Calculated properties

## CdLi₂GeSe₂Te₂ in Fmm2, under biaxial strain of +2% in the (010) plane, other dimensions fixed
SCAN results
calculated band gap: 0.82 eV

## CaSrNBr in P2/m
DFT-LDA results
calculated band gap: 1.81 eV

## Pb₂O₃ in P2₁/c
GGA-PBEsol results
calculated band gap: 1.11 eV

## Ti₆N in P3̄1m
MS2 results
calculated band gap: 0.00 eV

## YN in P63/mmc
HSE06 hybrid DFT results
calculated band gap: 1.68 eV
measured: YN (Fm-3m): band gap = 1.5 eV

## VZnN₂ in R3̄m, in the unit cell of MgVN₂
HSE06 hybrid DFT results
calculated band gap: 0.00 eV

## IrLiSe₂ in P3̄m1
r2SCAN meta-GGA results
calculated band gap: 1.04 eV

## Si₄GeSn₃ in P2, +2.4% [001] uniaxial strain, lateral dimensions fixed
r2SCAN+SOC results
calculated band gap: 0.00 eV

## AlGaPSb in Pmc2₁
HISS+SOC results
calculated band gap: 1.16 eV

## In2AlPAs2 in Cm
HSE06 hybrid DFT results
calculated band gap: 1.41 eV

## InAlP2 in R3m, +3% biaxial strain in the (11-20) plane
M11 results
calculated band gap: 6.42 eV
measured: In0.5Al0.5P (zincblende random alloy, F-43m): smallest direct gap = 2.6 eV (film, low-temperature optical absorption)

## WTi₂ in I4/mmm
HISS results
calculated band gap: 0.00 eV

## Re2MoS5Te in P3m1
r2SCAN+D3(BJ) results
calculated band gap: 0.00 eV

## Ge₂ClF₅ in I4mm
evGW0@PBEsol results
calculated band gap: 5.59 eV

## In₂Zn₂HgO₆ in R3m
r2SCANh results
calculated band gap: 1.07 eV

## NaRhSe2 in P-3m1
PBEsol+DMFT results
calculated band gap: 0.99 eV

## Al₂In₂AsSb₃ in R3m
MN12-SX results
calculated band gap: 0.00 eV

## NiNb₂ in I4/mcm, under biaxial strain of +2.4% in the (100) plane, other dimensions fixed
r2SCAN meta-GGA results
calculated band gap: 0.00 eV

## TeSe₃O₈ in Ama2, -3% [010] uniaxial strain
DSH results
calculated band gap: 5.77 eV

## Ag₅La in F4̄3m
SCAN results
calculated band gap: 0.00 eV

## AlScCO in P6₃mc, -0.8% [11̄00] uniaxial strain
GGA-PBEsol results
calculated band gap: 1.11 eV

## Pb₄Al₄Sc₃Y in Cm, in the unit cell of YSc₃Al₄Ge₄
HSE06 hybrid DFT results
calculated band gap: 0.00 eV

## Sc3Pd2Au in P4/mmm
SG4 results
calculated band gap: 0.00 eV

## Zn₃Cd₃SeTe₅ in P3m1, external pressure of 2 GPa
MN15-L results
calculated band gap: 0.83 eV

## SnZr₄Ge in Imma
HSE12s results
calculated band gap: 0.00 eV

## WTl₆O₁₂ in R3̄
HSE06 hybrid DFT results
calculated band gap: 1.37 eV

## ZnTeO₄ in P2/c
HISS results
calculated band gap: 4.20 eV

## MgK₂C₂O₆ in R3̄m
HSE06 hybrid DFT results
calculated band gap: 6.08 eV

## CaNaRb₂F₆ in Fm3̄m, external pressure of 3 GPa
HISS results
remark: doubtful: a missing or small moment may come from starting with too little spin, or none
calculated band gap: 0.00 eV

## CaMgBiH in P4/nmm
TPSSh results
calculated band gap: 0.52 eV

## Sn₂ZrS₄Se₂ in P3m1, external pressure of 2 GPa
DFT-LDA results
calculated band gap: 0.41 eV

## Sr2AsI in R-3m, +3% uniaxial strain along [1-100]
DD-PBE0+SOC results
calculated band gap: 2.49 eV